Computed values

## orthorhombic lanthanum scandate, biaxially strained by -0.8% in the (001) plane
HSE06 results
calculated bandgap: 5.84 eV
lab value: unstrained LaScO3 (Pnma): band gap = 6.0 eV (onset of optical conductivity)

## ordered MgS0.25Te0.75 (space group No. 8), biaxially strained by -2% in the (001) plane
rMS-RPBEl results
calculated bandgap: 2.45 eV